| Crystal | Symmetry | System | experimental value | Functional | Remark | Result |
|---|---|---|---|---|---|---|
| C2 Cr1 N4 Nb4 V1 | Cm, #8 | - | - | HISS | - | density of states within about 0.4 eV of the Fermi energy 0.243 states/eV per atom; mixing energy relative to Nb2VCN2 and Nb2CrCN2 in the Amm2 structure -16.47 meV/atom |
| α-ThSi2-type LaGe2 | - | - | - | GGA-PBEsol | - | mean atomic volume 23.3 A^3/atom |
| Cs4 Cu1 K1 O2 Te1 | P4/mmm, #123 | - | - | r2SCAN meta-GGA | - | computed energy gap 1.02 eV |
| Mo1 Nb1 Si1 | Ima2, #46 | - | - | PET-MAD-S 1.6 (machine-learned potential) | without LO-TO splitting | highest phonon wavenumber at q = 0 (without LO–TO splitting) 418 cm⁻¹ |
| TiIrGe | P-6m2 | +1.5% uniaxial strain along [0001] | - | HSE06 hybrid DFT | - | mean atomic volume 14.9 A^3/atom |
| Al2 In2 N1 Sb3 | Pmm2, #25 | - | - | HSE06 hybrid DFT | - | formation energy -0.04 eV/atom |
| BiTeBr | P63mc | - | BiTeBr (P3m1): optical gap = 0.55 eV (E parallel to c) | HSE06+D3(BJ) | - | computed energy gap 1.70 eV |
| Ge1 Pb1 Si1 Sn1 | I2_12_12_1, #24 | - | - | HSE06 hybrid DFT | doubtful: it includes the strain energy of another functional's geometry | formation energy 0.20 eV/atom |
| Mg3GeS4 | I-42m | - | - | GGA-PBEsol | - | formation energy -1.03 eV/atom |
| wolframite-type InVO4 | P2/c | +0.75% biaxial strain in the (100) plane | - | GGA-PBEsol | - | lowest ω_opt(Γ) (< 0 if imaginary) 91.43 cm⁻¹; average high-frequency dielectric constant 6.951; polarization-averaged long-wavelength refractive index 2.637 |
| InScAl3Sb5 | Imm2 | - | - | r2SCAN meta-GGA | - | mean atomic volume 31.8 A^3/atom |
| LaYBi2 | C2/m | - | - | SOGGA | - | mean atomic volume 32.3 A^3/atom |
| Al3 Pt1 Ti1 W1 | Amm2, #38 | - | - | r2SCAN+SOC | - | density of states within about 0.2 eV of the Fermi energy 0.351 states/eV per atom |
| ZrAuSn2 | P4/mmm | - | - | HSE06 hybrid DFT | - | mean atomic volume 21.1 A^3/atom |
| ordered Sn0.5Ge0.2Si0.3 | Imm2, #44 | ε_biax = -2.4% in the (100) plane | - | DFT-LDA | - | mean atomic volume 26.4 A^3/atom |
| Cd1 Mg1 P4 Pb2 | I-4, #82 | - | - | PET-MAD-S 1.6 (machine-learned potential) | - | formation energy -0.10 eV/atom |
| As1 Cl1 S1 | P6_3mc, #186 | - | - | rev-vdW-DF2 | - | effective mass of electrons 0.48 m_e |
| HfTiNb6 | Cmmm | - | - | SOGGA | - | density of states within about 0.2 eV of the Fermi energy 1.599 states/eV per atom |
| As1 Be1 H1 Sr1 | P3m1, #156 | - | - | GLLB-SC | - | reciprocal of the direction-averaged inverse hole effective mass 0.900 m_e |
| hexagonal GeO2 | - | - | volume = 13.53 Å³/atom (diffraction) | GGA-PBEsol | - | mean atomic volume 13.6 A^3/atom |
| Ag1 Cu3 Ni1 | R3m, #160 | - | - | r2SCAN meta-GGA | - | computed energy gap 0.00 eV |
| Ge2 Mg2 P3 Sb1 | C2, #5 | - | - | GGA-PBEsol | - | mean atomic volume 23.9 A^3/atom |
| Cs2 Mg2 S4 Sr1 | C2/m, #12 | ε_biax = -0.8% in the (001) plane | - | PBEsol+D3(BJ) | - | mean atomic volume 27.1 A^3/atom |
| HgTe | F-43m | at 2 GPa | HgTe (sphalerite, F-43m) at ambient pressure: thermal conductivity = 2 W/(m K) (300 K) | PET-OMat-S (machine-learned potential) | - | Tr(κL)/3 at 300 K 1.196 W/mK; direction-averaged lattice contribution to the thermal conductivity at 300 K with every element isotopically pure 1.200 W/mK |
| NiPt3 | Pm-3m | on the lattice of TaPt3 | - | HSE06 hybrid DFT | doubtful; without LO-TO splitting | highest phonon wavenumber at q = 0 (without LO–TO splitting) 164 cm⁻¹ |
| Ag1 Na1 Se6 Sr2 Y2 | Amm2, #38 | - | - | r2SCAN meta-GGA | - | formation energy -1.84 eV/atom |
| H3 I1 O1 | R3m, #160 | - | - | DD-RSH-CAM | - | computed energy gap 6.62 eV |
| Pt1 S6 Se2 Sn3 | P3m1, #156 | uniaxial strain ∥ [11-20]: +2.4%, transverse dimensions constant | - | PET-OMat-S+D3(BJ) (machine-learned potential) | - | strain-induced change in total energy 4.751 meV/atom; σ_uniaxial (tensile > 0) 2.815 GPa |
| Ag1 Ca3 Mg2 | P4/mmm, #123 | cell parameters taken from Ca3AgIn2 | - | GGA-PBEsol | - | phonon contribution to the basal-plane electrical resistivity at 300 K 11.67 μΩ cm; c-axis electron-phonon resistivity at 300 K 13.77 μΩ cm; e-ph coupling constant 0.266; mean free path of electrons at 300 K 10.49 nm |
| Cd1 Fe2 Y3 | P4/mmm, #123 | - | - | HSE06 hybrid DFT | - | density of states within about 0.2 eV of the Fermi energy 0.429 states/eV per atom; electron spin polarization in an energy window around EF 18.24 %; maximum atom-resolved spin moment 3.434 μB |
| B2 P1 Sb1 | R3m, #160 | ε_[11-20] = +1%, uniaxial | - | r2SCAN meta-GGA | - | lattice parameter a 3.478 Å; c 34.04 Å; ρ_calc 4.843 g/cm³; ⟨dNN⟩ 2.052 Å; minimum distance from Sb to its nearest neighbors 2.176 Å; maximum distance from Sb to its first-shell neighbors 2.292 Å |
| Bi1 Na3 S4 | I-42m, #121 | - | - | HSE06 hybrid DFT | - | effective mass of electrons 0.63 m_e |